Compound	Symmetry	Case	expt.	Theory	Result
perovskite Ti3AlC	-	(100) facet	-	RPBE	adsorption energy of H by RPBE -0.71 eV
Mn5Pd10In4Sb	R-3m	(0001) surface	-	r2SCAN meta-GGA	surface energy 1.1 J/m²
layered α-lithium aluminate	-	-	LiAlO2 (P41212): formation enthalpy = -1190 kJ/mol, or -3.08 eV/atom (298 K, Kubaschewski's thermochemical tables)	HSE06+D3	energy of formation -3.0 eV per atom
columbite-type magnesium niobate	-	-	optical gap = 4.2 eV (single crystal, 15 K, optical absorption edge)	PBE0	band gap by PBE0 5.96 eV
CaLu2O4	Cmcm	-	-	r2SCAN meta-GGA	shear modulus 70 GPa; Young's modulus 180 GPa
GdMoO4F	P21/c	(10-2) facet	-	r2SCAN meta-GGA	surface energy 0.4 J/m²
Zn2WO4	C2/c	-	-	r2SCAN+U+rVV10	shear modulus 47 GPa; Young's modulus 121 GPa
Cu8AuGa7O16	P1	-	-	r2SCAN meta-GGA	largest atomic moment 0.45 μB; magnetisation 0.06 T; lead of parallel spins over the best other order 7 meV per magnetic atom
Ti3Pd2	P4/mmm	-	-	r2SCAN meta-GGA	volume 16 Å³ per atom
tetragonal barium tungstate	-	-	-	r2SCAN meta-GGA	depth of the self-trapped hole's level 2.29 eV; hole self-trapping energy 0.60 eV; depth of the level of a hole self-trapped on O 2.29 eV
NbMoBe4	P-3m1	-	-	r2SCAN meta-GGA	density 5.68 g/cm³; energy above competing phases 9 meV/atom; cohesive energy 4.82 eV/atom; states at Fermi level 0.35 per eV per atom
Zr5Al3	I4/mcm	(310) surface	-	r2SCAN meta-GGA	surface energy 1.9 J/m²